## AlN (Fm-3m), (001) surface, 6.1 Å film
rSCAN results
calculated minimum direct band gap: 3.702 eV
lab value: AlN (F-43m): smallest direct gap 5.93 eV (film, spectroscopic ellipsometry)

## SiTi, (010) surface slab, about 8 Å thick, with zirconium in place of the outermost titanium
DFT (PBEsol) results
mean NN distance: 2.629 Å
z_max − z_min of the atomic positions: 6.887 Å
nearest-neighbor distance between a substituted site and the rest of the film: 2.647 Å

## AsC2Mn2Na6O14P (Pm)
DFT (PBE) results
remark: doubtful: it includes the strain energy of another functional's geometry
alloy formation enthalpy from the P21/m parent compounds Na3MnCPO7 and Na3MnCAsO7: 2.078 meV atom⁻¹

## Ta3VO10 (Amm2), Mo substituting for Ta (site 3 of 3), 1 in 9
DFT (PBE) results
net spin magnetisation per cell: 1 Bohr magnetons
maximum site-projected spin moment: 0.924 Bohr magnetons

## AlHgInS2Se2 (C2), neutral Hg vacancy, simulation box of 35 atoms
r2SCAN+D3(BJ) results
net spin magnetisation per cell: 2 Bohr magnetons
maximum site-projected spin moment: 0.320 Bohr magnetons

## (11-20) AgBaBi surface (P63/mmc), 4.9 Å thick
DFT (PBEsol) results
CBM depth below vacuum: 2.89 eV

## AgAuPt (C2/c)
EAM (force field) results
speed of sound (shear waves, polycrystal): 1.523 km s⁻¹
Debye temperature from elastic constants: 204.3 K

## GeRb8S8Sn (F-43m)
DFT (PBE) results
remark: doubtful: it includes the strain energy of another functional's geometry
formation energy: -0.93 eV atom⁻¹

## BPS4 (I-4), substitutional Ge impurity at the B site, substitution level 1/5
DFT (PBE) results
substitution energy: 1.68 eV

## Ba4O9Ta2 (P63/m)
DFT (PBEsol) results
calculated largest spacing between adjacent energy levels near the Fermi level: 4.113 eV
calculated energy separation between the highest filled and lowest empty states: 4.113 eV

## (0 1 0) Si2TiZr surface (Pmn21), 20.3 Å thick
PW91 results
DOS within ~0.2 eV of EF: 0.492 states/eV per atom

## BeCo (Pm-3m)
rev-vdW-DF2 results
mean atomic volume: 8.6 A^3/atom
lab value: volume 8.85 Å³/atom (diffraction)

## Sc4AlN5 (I4/mmm), (110) surface, 6.6 Å film
SevenNet-0 (machine-learned potential) results
γ_surf: 1.02 J m-2

## BaCd2Sb2, (10-11) film, about 7 Å thick (on the ordered crystal's own axes), with Ca for the outermost Ba
DFT (PBEsol) results
mean NN distance: 2.924 Å
z_max − z_min of the atomic positions: 4.298 Å
nearest-neighbor distance between a substituted site and the rest of the film: 3.218 Å

## In3GaO6 (R3), Zn substituting for In (site 3 of 3), 1 in 12
DFT (PBEsol) results
a: 5.372 Å
length of lattice vector c: 14.20 Å
average nearest-neighbor distance at the 6-coordinate dopant site: 2.140 Å
relative variation of the volume per atom: -0.933 %

## cubic BaSnO3 (Pm-3m)
HSE06@PBE results
calculated band gap: 2.09 eV
lab value: band gap 3.1 eV (perovskite)

## MgCdZn3Se5 (R3m), (11-20) surface, 4.1 Å film
PBE+D3 results
IP: 5.94 eV

## (0 1 0) Ba2Sn surface (Pnma), 8.3 Å thick
DFT (PBEsol) results
γ_surf: 0.55 J m-2

## Na3LiAgCl3Br2 (Imm2), (100) surface, 7.9 Å film
WC results
remark: doubtful: it includes the strain energy of another functional's geometry
γ_surf: 0.36 J m-2

## TiSSe (P3m1), sheet, 3 layers
revPBE results
calculated band gap: 0.00 eV

## CGe7Si8 (Pm)
PET-MAD-S 1.6 (machine-learned potential) results
compression modulus: 85 GPa

## ZrNbCN (R3m), (11-20) surface, 9.6 Å film
DFT (PBEsol) results
DOS within ~0.2 eV of EF: 0.313 states/eV per atom

## (1 0 0) β-Ga2O3 surface, 18.2 Å thick
DFT (PBEsol) results
CBM depth below vacuum: 5.25 eV
lab value: electron affinity 4 eV (single crystal, (100) face, photoemission spectroscopy)

## C15 Mo2Zr (Fd-3m), neutral Zr vacancy, simulation box of 24 atoms
DFT (PBEsol) results
DOS within ~0.4 eV of EF: 0.847 states/eV per atom

## (0 0 1) BC8 Si surface, 6.7-Å-thick slab passivated with hydrogen
HSE06 hybrid DFT results
calculated minimum direct band gap: 1.766 eV
lab value: bulk Si (Ia-3): band gap 0.03 eV (far-infrared transmission)

## (11-20) Pb2SeTe surface (R-3m), 4.5 Å thick
DFT (PBE) results
γ_surf: 0.17 J m-2

## AsCu6PS8 (Pm)
DFT (PBE) results
mean atomic volume: 18.3 A^3/atom

## tetragonal HfO3Sr (I4/mcm), substitutional Pb impurity at the Sr site, substitution level 1/8
HSE06@PBE results
calculated largest spacing between adjacent energy levels near the Fermi level: 5.549 eV
calculated energy separation between the highest filled and lowest empty states: 5.549 eV
lab value: undoped HfO3Sr (cubic perovskite, Pm-3m): band gap 6.1 eV

## Be2Al3GaO8 (Pm), Cd substituting for Al (site 2 of 3), 1 in 9
DFT (PBE) results
a: 7.672 Å
lattice constant b: 3.012 Å
length of lattice vector c: 7.754 Å
average nearest-neighbor distance at the 4-coordinate dopant site: 2.110 Å
relative variation of the volume per atom: 3.169 %

## (0 1 0) PdSi2Ti surface (Pmc21), 4.8 Å thick
DFT (PBEsol) results
calculated minimum direct band gap: 0.205 eV

## OsSbSe (P21/c), (001) surface, 8.9 Å film
DFT (PBEsol) results
E_vac − EF: 4.66 eV

## (0 1 0) Ge2HfTi surface (Amm2), 5.7 Å thick
DFT (PBEsol) results
DOS within ~0.2 eV of EF: 0.869 states/eV per atom